BiSbSe2Te in No. 160, 2D form, layer count 2
functional: LDA
theoretical lowest direct band-gap energy E_dir: 0.587 eV
lab value: bulk BiSbSe2Te (alloy, R-3m): band gap 0.16 eV (300 K, onset of infrared transmittance)

Al7P3Sb2As2 in P1
functional: PBE+D3
remark: doubtful: it includes the strain energy of another functional's geometry
ΔH_f: -0.43 eV/atom

HgZnTe2 in No. 156, (11-20) surface plane, slab thickness = 9.0 Å
functional: HSEsol
electron affinity: 3.97 eV

InGa6YN8 in P-42m, Zn substituting for Ga (site 1 of 3), 1 in 12
functional: PBE
remark: doubtful
M_tot per cell: 0.333 Bohr magnetons
max. atomic spin moment m_s: 0.059 Bohr magnetons

Sn2S3Se, 2D form
functional: HSE06
ionization energy: 6.84 eV

SnSiC2 in No. 122, (110) surface plane, slab thickness = 5.0 Å
functional: PBE
average nearest-neighbor distance ⟨d_NN⟩: 1.857 Å
z_max − z_min of the slab's atomic positions: 3.952 Å
separation of the closest pair of atoms: 1.580 Å

MoO3-II in P21/m, sheet, 1 layer
functional: HSE06@PBE
electron affinity: 6.33 eV
lab value: MoO3 (Pnma): electron affinity 6.4 eV

Mg3ZnSi4O12 in No. 5
functional: PBEsol
V/N: 10.9 A^3/atom

Sb2S3 (antimony trisulfide) in No. 62, 2D form, 1L nanosheet
functional: PBE0@PBE
electron affinity: 3.63 eV

GaAl2AsSb2 in No. 1, neutral interstitial aluminum (Al_i), 24-atom simulation cell
functional: PBE
theoretical ε(lowest unoccupied) − ε(highest occupied): 0.000 eV

HfZr3P4I4 in P3m1
functional: PBE+D3(BJ)
mass density: 5.706 g/cc
average nearest-neighbor distance ⟨d_NN⟩: 2.683 Å
unit-cell edge length a: 7.641 Å
c: 6.237 Å
average distance between Zr and its 3 nearest neighbours: 2.530 Å
average distance between Hf and its 3 nearest neighbours: 2.517 Å

YSi2 (yttrium disilicide) in No. 191, neutral yttrium vacancy (V_Y), 24-atom simulation cell
functional: PBE
density of states within about 0.4 eV of the Fermi energy: 0.507 states/eV per atom

Sn2CSi in P3m1, (11-20) surface, 7.8 Å film
functional: PBE
ionization energy: 4.70 eV

ZrTiN2 in No. 59
functional: SevenNet-0 (machine-learned potential)
V/N: 11.0 A^3/atom

CoNiSi4 in No. 123
functional: LDA
density of states within about 0.2 eV of the Fermi energy: 0.188 states/eV per atom

ScTaGe4 in No. 22
functional: SevenNet-l3i5 (machine-learned potential)
G_VRH: 56.09 GPa
E_Hill: 144.4 GPa